Calculated properties

formula & symmetry & case & experiment & theory & remark & result \\
\hline
W$_{2}$Mo$_{2}$S$_{7}$Te & P1 & - & - & rVV10 & - & lattice constant a 3.258 Å; lattice constant b 5.623 Å; lattice constant c 13.25 Å \\
InGa3Te4 & P3m1 & - & - & PBE+D3(BJ) & - & lattice constant a 4.140 Å; lattice constant c 16.75 Å \\
Ba$_{3}$CdTa$_{2}$O$_{9}$ & P$\bar{3}$m1 & - & a = 5.871, c = 7.242 Å (powder XRD) & PBE & - & lattice constant a 5.950 Å; lattice constant c 7.358 Å \\
MnP-type NiSi & - & - & a = 5.178, b = 3.331 Å (orthorhombic Pnma, Pnma setting, powder XRD, on the paper's own axes) & PBE & doubtful: the k-mesh, or the interpolation on it, may be too coarse & lattice constant a 5.157 Å; lattice constant b 3.384 Å; lattice constant c 5.600 Å \\
C40 NbSi$_{2}$ & P6$_{2}$22 & $\mathrm{As_{Si}}$, x_As = 16.7% & - & PBE & - & lattice constant a 4.844 Å; lattice constant c 6.644 Å; mean distance from the doped site to its 14 nearest neighbours 2.894 Å; change in volume per atom 1.847 % \\
La$_{2}$AuAgAl$_{6}$ & Cmm2 & - & - & PBEsol & - & lattice constant a 6.121 Å; lattice constant b 6.134 Å; lattice constant c 10.93 Å \\
W$_{2}$MoSi$_{6}$ & C2/m & - & - & PBEsol & - & lattice constant a 8.455 Å; lattice constant b 3.205 Å; lattice constant c 9.607 Å; density 8.714 g/cm³; mean distance to the nearest neighbour 2.592 Å; β of the conventional cell 112.3 ° \\
MgZn$_{3}$O$_{4}$ & Pm$\bar{3}$m & - & - & r2SCAN & - & lattice constant a 4.260 Å \\
Sc$_{4}$In$_{3}$N$_{7}$ & C2/m & - & - & PBEsol & - & lattice constant a 5.581 Å; lattice constant b 3.222 Å; lattice constant c 18.43 Å \\
TiCoNiSi$_{3}$ & R3m & with -1% equibiaxial strain parallel to (0001) in the ordered crystal's frame & - & PBE & - & lattice constant a 3.802 Å; lattice constant c 19.71 Å \\
B2 YRh & - & $\mathrm{Ir_{Rh}}$, x_Ir = 6.25% & - & PBEsol & - & lattice constant a 3.382 Å; mean distance from the doped site to its 8 nearest neighbours 2.923 Å; change in volume per atom -0.027 % \\
PdAuSn$_{8}$ & C2 & $\mathrm{In_{Sn}}$ (site 1 of 2), 1 of 24 replaced & - & PBEsol & - & lattice constant a 6.506 Å; lattice constant b 11.52 Å; lattice constant c 6.453 Å; mean distance from the doped site to its 4 nearest neighbours 2.937 Å; change in volume per atom -0.153 % \\
Hf$_{2}$ZrNbO$_{8}$ & C222 & - & - & PBE & - & lattice constant a 5.679 Å; lattice constant b 10.47 Å; lattice constant c 5.677 Å; density 6.583 g/cm³; mean distance to the nearest neighbour 2.054 Å; mean distance from Hf to its 6 nearest neighbours 2.089 Å \\
MgCdTe$_{2}$ & P3m1 & - & - & r2SCAN & - & lattice constant a 4.604 Å; lattice constant c 7.518 Å \\
GaP & R-3m & In substituting for Ga, 1 in 26 & - & r2SCAN & - & lattice constant a 3.853 Å; lattice constant c 19.18 Å; mean distance from the doped site to its 4 nearest neighbours 2.540 Å; change in volume per atom 0.966 % \\
Si$_{2}$CGe & R3m & $\mathrm{P_{Ge}}$, x_P = 14.3% & - & PBE & - & lattice constant a 3.566 Å; lattice constant c 17.59 Å; mean distance from the doped site to its 4 nearest neighbours 2.059 Å; change in volume per atom -0.534 % \\
KLi$_{4}$NbO$_{5}$ & P$\bar{1}$ & - & a = 8.169, b = 5.922, c = 5.897 Å (single crystal, X-ray diffraction, on the paper's own axes) & r2SCAN & - & lattice constant a 5.778 Å; lattice constant b 5.890 Å; lattice constant c 8.213 Å \\
monoclinic WP$_{2}$ & - & - & a = 8.49, b = 3.162, c = 7.456 Å (alpha, monoclinic OsGe2-type, single crystal, single-crystal X-ray diffraction, on the paper's own axes) & r2SCAN & - & lattice constant a 8.483 Å; lattice constant b 3.189 Å; lattice constant c 7.475 Å \\
TiPb$_{2}$S$_{6}$ & P$\bar{3}$m1 & $\mathrm{Ga_{Pb}}$, 1 of 8 replaced & - & PBE+D3(BJ) & - & lattice constant a 3.670 Å; lattice constant c 16.43 Å; mean distance from the doped site to its 6 nearest neighbours 2.486 Å; change in volume per atom -3.554 % \\
Ca$_{2}$N & R$\bar{3}$m & - & a = 3.627, c = 18.972 Å (298 K, diffraction) & r2SCAN & - & lattice constant a 3.602 Å; lattice constant c 19.31 Å \\
WNbS$_{2}$Se$_{2}$ & P3m1 & $\mathrm{Bi_{Nb}}$, 1 of 4 replaced & - & PBE+D3(BJ) & - & lattice constant a 3.342 Å; lattice constant c 12.41 Å; mean distance from the doped site to its 6 nearest neighbours 2.730 Å; change in volume per atom 4.065 % \\
Mg$_{3}$ZnO$_{4}$ & Cmmm & $\mathrm{Bi_{Mg}}$ (site 1 of 2), 1 of 18 replaced & - & PBEsol & - & lattice constant a 6.073 Å; lattice constant b 8.610 Å; lattice constant c 3.040 Å; mean distance from the doped site to its 6 nearest neighbours 2.310 Å; change in volume per atom 5.214 % \\
MgZnSSe & P3m1 & - & - & PBE & - & lattice constant a 4.033 Å; lattice constant c 6.640 Å; density 3.563 g/cm³; mean distance to the nearest neighbour 2.454 Å; shortest distance between two atoms 2.434 Å \\
NbN & Amm2 & with -0.75% equibiaxial strain applied parallel to (11$\bar{2}$0) & - & PBE & - & lattice constant a 2.859 Å; lattice constant b 2.973 Å; lattice constant c 5.088 Å \\
HfZrSeTe$_{3}$ & P3m1 & $\mathrm{Sb_{Te}}$ (site 2 of 6), 1 of 18 replaced & - & PBE+D3(BJ) & - & lattice constant a 3.823 Å; lattice constant c 25.71 Å; mean distance from the doped site to its 3 nearest neighbours 2.870 Å; change in volume per atom -0.544 % \\
YScAl$_{2}$N$_{4}$ & R$\bar{3}$m & - & - & PBEsol & - & lattice constant a 3.112 Å; lattice constant c 30.05 Å; density 4.819 g/cm³; mean distance to the nearest neighbour 2.155 Å; shortest distance between two atoms 2.114 Å \\
Sn$_{2}$Ge$_{2}$C & Cm & - & - & PBE & - & lattice constant a 13.09 Å; lattice constant b 3.948 Å; lattice constant c 9.984 Å; density 5.798 g/cm³; mean distance to the nearest neighbour 2.288 Å; β of the conventional cell 118.8 ° \\
Mg$_{4}$P$_{2}$Se & P4/mmm & $\mathrm{Sb_{Se}}$, 1 of 4 replaced & - & LDA & - & lattice constant a 5.300 Å; lattice constant c 5.249 Å; mean distance from the doped site to its 6 nearest neighbours 2.745 Å; change in volume per atom 2.337 % \\
ZrPtSe$_{2}$Te$_{2}$ & - & sheet & - & r2SCAN & - & lattice constant a 3.867 Å; lattice constant b 6.469 Å; mean distance to the nearest neighbour 2.620 Å; height between the outermost atoms 3.418 Å; mean distance from Zr to its 8 nearest neighbours 2.910 Å \\
RuNiGeSi & P2$_{1}$ & - & - & PBEsol & - & lattice constant a 4.628 Å; lattice constant b 4.722 Å; lattice constant c 4.634 Å; density 8.544 g/cm³; mean distance to the nearest neighbour 2.382 Å; β of the conventional cell 90.48 ° \\
GaAlO$_{3}$ & R$\bar{3}$ & $\mathrm{Pb_{Ga}}$, 1 of 8 replaced & - & PBEsol & - & lattice constant a 4.950 Å; lattice constant c 13.38 Å; mean distance from the doped site to its 6 nearest neighbours 2.268 Å; change in volume per atom 3.572 % \\
Li$_{4}$Mg$_{3}$Cd & R$\bar{3}$m & - & - & r2SCAN & - & lattice constant a 4.759 Å; lattice constant c 23.34 Å \\